{"compound": "thortveitite-type scandium disilicate", "system": "+0.5% axial strain in the [001] direction", "method": "optB86b-vdW", "energy difference ΔE with respect to the unstrained lattice [meV atom⁻¹]": 0.119, "uniaxial stress σ (positive in tension) [GPa]": 0.825}
{"compound": "AgI (silver(I) iodide)", "space_group": "Cmme, #67", "method": "evGW0@r2SCAN", "calculated electronic band gap [eV]": 3.4, "measured": "AgI (phase not stated): band gap = 2.82 eV"}
{"compound": "RuCoAl2", "space_group": "Fm-3m", "method": "optB88-vdW", "volume per atom [Å^3/atom]": 13}
{"compound": "LaFeCoP2", "space_group": "I-4m2", "method": "PBEsol+DMFT", "highest long-lived on-site d-electron moment in the paramagnetic (PM) phase [μB]": 0.207, "maximum equal-time d-shell moment [μB]": 1.689, "mass enhancement m*/m": 1.248}
{"compound": "Sr2Ca2As2S", "space_group": "I4/mmm", "method": "GLLB-SC", "calculated electronic band gap [eV]": 2.2}
{"compound": "MgHgS2", "space_group": "P3m1", "system": "+2.25% uniaxial strain along [1-100], other dimensions held", "method": "HSE", "calculated electronic band gap [eV]": 1.4}
{"compound": "Mg2CdHgTe4", "space_group": "P3m1", "method": "r²SCAN", "volume per atom [Å^3/atom]": 35}
{"compound": "CuHf₃N₄", "space_group": "Pm3̄m, #221", "method": "PET-MAD-S 1.6 (machine-learned potential)", "formation enthalpy [eV atom⁻¹]": -1.5}
{"compound": "V₃Mo₅", "space_group": "P4/mmm, #123", "system": "biaxially strained by -1% in the (001) plane", "method": "HSE", "DOS within ~0.2 eV of E_F [states/eV per atom]": 0.444, "energy difference ΔE with respect to the unstrained lattice [meV atom⁻¹]": 4.807, "half-trace of the in-plane stress tensor (compression negative) [GPa]": -5.610}
{"compound": "Ti₃Ir", "space_group": "Immm, #71", "method": "HSE", "calculated electronic band gap [eV]": 0.0, "measured": "Ti3Ir (Pm-3n): band gap = 0 eV (a metal, no gap)"}
{"compound": "ordered Cd₀.₇₅Zn₀.₂₅S₀.₁₂₅Se₀.₈₇₅", "space_group": "P3m1, #156", "system": "biaxially strained by +4.5% in the (0001) plane", "method": "HSE", "lattice parameter along the a axis [Å]": 4.429, "lattice parameter c [Å]": 26.89, "volumetric mass density [g cm⁻³]": 5.054, "mean NN distance [Å]": 2.601, "smallest first-neighbour distance of cadmium [Å]": 2.553, "largest Cd–ligand distance in the first coordination shell [Å]": 2.686}
{"compound": "Ca2Ru4Ge2AsP", "space_group": "Amm2", "method": "r²SCAN", "formation enthalpy [eV atom⁻¹]": -0.8}
{"compound": "Ni2GaAl", "space_group": "P4/mmm", "method": "vdW-DF-cx", "formation enthalpy [eV atom⁻¹]": -0.5}
{"compound": "ordered Ge₀.₈Sn₀.₂S₀.₂Se₀.₈", "space_group": "R3m, #160", "method": "MACE-MPA-0 (machine-learned potential)", "remark": "without LO-TO splitting", "highest phonon wavenumber at q = 0 (without LO–TO splitting) [cm⁻¹]": 229}
{"compound": "A-lanthana", "method": "r²SCAN", "remark": "without LO-TO splitting", "highest phonon wavenumber at q = 0 (without LO–TO splitting) [cm⁻¹]": 441, "measured": "highest zone-centre phonon = 408 cm⁻¹ (single crystal, Raman spectroscopy)"}
{"compound": "ordered Cs₀.₄Li₀.₆At", "space_group": "C2/m, #12", "system": "biaxially strained by +3.6% in the (100) plane", "method": "r²SCAN", "volume per atom [Å^3/atom]": 44}